{"formula": "BeCdGeO4", "sg": "I-4, No. 82", "xc": "DFT-HSE06", "Debye temperature (elastic) [K]": 462.5}
{"formula": "ZrOsCoGa", "sg": "F-43m", "xc": "DFT-r2SCAN", "ΔH_f [eV per atom]": -0.4}
{"formula": "ordered Rb0.25K0.75GaH", "sg": "Pm, No. 6", "xc": "DFT-HSE06", "theoretical E_g [eV]": 0.0}
{"formula": "PbCdSnS3", "sg": "P3m1", "xc": "PET-OMAD-S (machine-learned potential)", "remark": "without LO-TO splitting", "top zone-centre optical mode [1/cm]": 258}
{"formula": "Sr2YTaO6", "sg": "P21/c", "case": "at 12 GPa", "xc": "DFT-HSE06", "theoretical E_g [eV]": 5.6, "experimental value": "Sr2YTaO6 (P21/c) at ambient pressure: optical gap = 4.7 eV (at room temperature, from the onset of optical absorption)"}
{"formula": "O6ScY3", "sg": "R-3, No. 148", "xc": "DFT-PBEsol", "incompressibility [GPa]": 155}
{"formula": "C2Mo", "sg": "P6/mmm, No. 191", "case": "at the lattice parameters of MoB2", "xc": "MS-PBEl", "electronic DOS in a window of about ±0.2 eV centered on the Fermi energy [states/eV per atom]": 0.696, "mean magnitude of the group velocity on the Fermi surface [10⁵ m/s]": 6.013}
{"formula": "La4PtSe3", "sg": "Cmmm", "case": "+1% uniaxial strain along [010]", "xc": "PET-OMAD-S (machine-learned potential)", "atomic volume [Å3/atom]": 28}
{"formula": "CoHfInPd", "sg": "P4_2/mmc, No. 131", "xc": "DFT-PBEsol", "atomic volume [Å3/atom]": 16}
{"formula": "Ir2Nb3Zr3", "sg": "Pmm2, No. 25", "case": "at the lattice parameters of Ti3Nb3Ir2", "xc": "DFT-r2SCAN", "incompressibility [GPa]": 289}
{"formula": "As2BaCaSn", "sg": "Cmc2_1, No. 36", "xc": "DFT-HSE06", "theoretical minimum direct energy gap [eV]": 1.239}
{"formula": "AgAl4Cu3O8", "sg": "R-3m, No. 166", "xc": "BLYP+D3(BJ)", "directionally averaged hole effective mass (harmonic mean) [m_e]": 1.123}
{"formula": "ordered Sn0.375Ge0.3125Si0.3125", "sg": "P3m1, No. 156", "case": "(0001) biaxial strain, ε_∥ = +2%, ε_⊥ = 0", "xc": "DFT-HSE06", "theoretical E_g [eV]": 0.0}
{"formula": "AgZn2InSe4", "sg": "Pm", "xc": "SG4", "VRH shear modulus G [GPa]": 17.38, "Hill-averaged Young's modulus [GPa]": 47.31, "Poisson's ratio (Voigt–Reuss–Hill average)": 0.361, "longitudinal sound speed in the polycrystalline material [km/s]": 3.776, "transverse wave speed c_T in a polycrystalline solid [km/s]": 1.761, "Debye temperature (elastic) [K]": 202.5}
{"formula": "CrN2Zr", "sg": "C2/m, No. 12", "case": "UUD spin structure", "xc": "BLYP", "theoretical E_g [eV]": 0.0}
{"formula": "Ba2CoNaN", "sg": "P4/mmm", "xc": "DFT-PBEsol", "atomic volume [Å3/atom]": 24}